{"formula": "tetragonal ZnPdLaGe2", "sg": "#119", "xc": "AM05", "average volume per atom [Å³ per atom]": 18.8}
{"formula": "monoclinic Ag4Ge2TeS5", "sg": "#8", "xc": "PBEsol", "average volume per atom [Å³ per atom]": 22.9}
{"formula": "Sc2C", "sg": "Fd-3m", "xc": "MS-PBEl", "average volume per atom [Å³ per atom]": 18.0}
{"formula": "rhombohedral As2Sb2S3Se3", "sg": "#160", "xc": "HSE06+D3(BJ)", "average volume per atom [Å³ per atom]": 22.3}
{"formula": "monoclinic AlPt2Ni2", "sg": "#12", "xc": "LDA", "average volume per atom [Å³ per atom]": 12.6}
{"formula": "tetragonal ordered Sc0.2Al0.8N", "sg": "#87", "xc": "HSE06", "average volume per atom [Å³ per atom]": 8.9}
{"formula": "tetragonal GaRhSr", "sg": "#129", "xc": "AM05", "average volume per atom [Å³ per atom]": 23.5}
{"formula": "orthorhombic ZnNa2O2", "sg": "#72", "xc": "PBEsol", "average volume per atom [Å³ per atom]": 13.2}
{"formula": "ZrSc2Pt3Pd3In3", "sg": "Imm2", "xc": "r2SCAN+D3(BJ)", "average volume per atom [Å³ per atom]": 17.3}
{"formula": "Fe3N", "sg": "P6322", "observed": "volume 10.58 Å³/atom (diffraction)", "xc": "LDA", "average volume per atom [Å³ per atom]": 9.4}
{"formula": "full-Heusler GaNi2Zr", "observed": "volume 14.21 Å³/atom (diffraction)", "xc": "PBEsol", "average volume per atom [Å³ per atom]": 13.7}
{"formula": "triclinic ZnMg3Cd2Te6", "sg": "#1", "xc": "MACE-MPA-0 (machine-learned potential)", "average volume per atom [Å³ per atom]": 34.4}
{"formula": "hexagonal CoRuTa", "sg": "#194", "xc": "LDA", "average volume per atom [Å³ per atom]": 13.1}
{"formula": "Cu2GeTe3", "sg": "Imm2", "xc": "PBEsol", "average volume per atom [Å³ per atom]": 26.2}
{"formula": "cubic SnLa3O", "sg": "#221", "case": "(001)-plane biaxial strain: -1.6%", "xc": "LDA", "average volume per atom [Å³ per atom]": 24.3}
{"formula": "rhombohedral Y3LaBa3O9", "sg": "#146", "xc": "r²SCAN", "average volume per atom [Å³ per atom]": 17.8}
{"formula": "orthorhombic Fe2MnMo3W3Nb3", "sg": "#44", "xc": "SevenNet-0 (machine-learned potential)", "average volume per atom [Å³ per atom]": 15.3}
{"formula": "Cr3Si-type RhNb3", "observed": "volume 16.73 Å³/atom (diffraction)", "xc": "LAK", "average volume per atom [Å³ per atom]": 18.1}
{"formula": "triclinic H2InIBr4", "sg": "#1", "xc": "PBEsol+D3(BJ)", "average volume per atom [Å³ per atom]": 26.2}
{"formula": "BaLa2Ni", "sg": "R3m", "xc": "MACE-MPA-0 (machine-learned potential)", "average volume per atom [Å³ per atom]": 37.8}
{"formula": "rhombohedral MgSr2N6C6O6", "sg": "#148", "xc": "vdW-DF2", "average volume per atom [Å³ per atom]": 11.2}
{"formula": "trigonal AlGa3AsSb3", "sg": "#156", "case": "-1% uniaxial deformation along [11-20]", "xc": "LDA", "average volume per atom [Å³ per atom]": 26.4}
{"formula": "cubic Pb3HgSe4", "sg": "#215", "xc": "GAM", "average volume per atom [Å³ per atom]": 40.5}
{"formula": "rhombohedral RhRbCs2F6", "sg": "#148", "xc": "SevenNet-0 (machine-learned potential)", "average volume per atom [Å³ per atom]": 20.8}
{"formula": "Ba2PtZnSb2", "sg": "Amm2", "xc": "vdW-DF2", "average volume per atom [Å³ per atom]": 34.2}
{"formula": "tetragonal Ru3WSi2", "sg": "#123", "xc": "MS0", "average volume per atom [Å³ per atom]": 13.0}
{"formula": "monoclinic Cs4HCl2Br", "sg": "#10", "xc": "r²SCAN", "average volume per atom [Å³ per atom]": 42.9}
{"formula": "cubic AlIrHfCa", "sg": "#216", "xc": "SCAN", "average volume per atom [Å³ per atom]": 17.5}
{"formula": "LaLu3S4F4", "sg": "Imm2", "xc": "r²SCAN", "average volume per atom [Å³ per atom]": 16.9}
{"formula": "tetragonal CuAg2Fe", "sg": "#123", "xc": "r²SCAN", "average volume per atom [Å³ per atom]": 14.7}
{"formula": "Co3Ge", "sg": "Pm-3m", "xc": "LDA", "remark": "doubtful", "average volume per atom [Å³ per atom]": 10.4}
{"formula": "tetragonal ZnPtMo", "sg": "#99", "xc": "PET-OMAD-S (machine-learned potential)", "average volume per atom [Å³ per atom]": 14.5}